Task: estimate the vdW-DF-C09 result for the hafnium niobium nitride HfNb7N8 in Pmmm.
Answer: theoretical band gap 0.00 eV

Q: What does PBE+D3(BJ) give for GaB5N3P3 in Amm2?
A: The hole mass (harmonic mean over directions) is 0.178 m_e.

Q: What does HSE give for Ag2ZnSiSe4 in P1?
A: The theoretical band gap is 1.41 eV.

Task: estimate the GGA-PBE result for the tungsten tantalum oxide WTaO4 in P-42_1m.
Answer: density of states within about 0.4 eV of the Fermi level 0.383 states/eV per atom

Q: What does GFN1-xTB (tight binding) give for Si (silicon) in C2/m (+1.2% uniaxial strain along [100])?
A: The lowest optical phonon at the zone centre (negative if imaginary) is 89.54 cm⁻¹.

Task: estimate the GGA-PBEsol result for the calcium aluminum hafnium oxide CaAl2HfO6 in Imm2 (at 6 GPa).
Answer: volume 9.7 Å³ per atom

Q: What does GGA-PBE give for K2OsI5Br in I4mm?
A: The net moment is 0.22 μB per atom.

In experiments on unstrained LiTi2O4 (Fd-3m), the volume is 10.55 Å³/atom (diffraction).
Q: What does MACE-MPA-0 (machine-learned potential) give for spinel LiTi2O4 in Fd-3m (+1.5% biaxial strain in the (001) plane)?
A: The volume is 10.9 Å³ per atom.